Li2YBiS4 (space group C2/m); DFT-PBEsol; avg. NN distance at the Y site (6 neighbors) 2.725 Å
MoSeTe (space group P6̄m2), (0001) biaxial strain, ε∥ = +2%, ε⊥ = 0; rev-vdW-DF2; calculated lowest direct band-gap energy E_dir 0.413 eV
hexagonal LaBr3 (space group P63/m), +1.2% biaxial strain in the (0001) plane; vdW-DF2; volume 34.4 A^3/atom; vs measured: unstrained LaBr3 (P63/m): volume 30.98 Å³/atom (diffraction)
CdSc₂Se₄, freestanding sheet, cell parameters taken from MgSc₂Se₄; DFT-PBEsol; ionization potential (IP) 5.39 eV
gamma-titanium monoaluminide (space group P4/mmm), P = 9 GPa; DFT-PBEsol; lowest optical phonon frequency at Γ (imaginary shown as negative) 296.9 cm^-1
FeNiSn₂ (space group P6/mmm); DFT-PBEsol; lattice parameter a 5.220 Å; c-axis length 8.619 Å; mass density 8.619 g/cm^3; nearest-neighbor distance averaged over all atoms 2.609 Å; shortest Sn nearest-neighbour distance 2.608 Å; maximum first-shell Sn–neighbour separation r_max 2.651 Å
CdMgSSe (space group P3m1); MACE-MPA-0 (machine-learned potential); volume 26.7 A^3/atom
cubic perovskite strontium titanium oxide, -0.8% axial strain in the [111] direction; rigid-ion Morse (force field) (remark: without LO-TO splitting); ω_max(Γ) 698 cm^-1; vs measured: unstrained SrTiO3 (cubic perovskite, Pm-3m): highest zone-centre phonon 544 cm⁻¹ (single crystal, 300 K, infrared ellipsometry)
MoVC (space group P3m1), cell parameters taken from TaVC; DFT-PBEsol; density of states within about 0.2 eV of the Fermi energy 0.539 states/eV per atom; avg. Fermi velocity vF 4.197 10⁵ m/s
Hf2NiCu (space group Amm2), +1% biaxial strain in the (001) plane; DFT-PBEsol; lattice parameter a 4.107 Å; b-axis lattice constant 3.258 Å; c-axis length 9.717 Å; mass density 12.24 g/cm^3; nearest-neighbor distance averaged over all atoms 2.626 Å; shortest Cu nearest-neighbour distance 2.558 Å
ThNi₂Ge₂ (space group I4/mmm), +0.75% (001) biaxial strain; DFT-PBEsol; volume 16.5 A^3/atom
Na₅H₇Se₄O₁₈ (space group P1̄); DFT-PBEsol; volume 11.9 A^3/atom; vs measured: volume 11.94 Å³/atom (diffraction)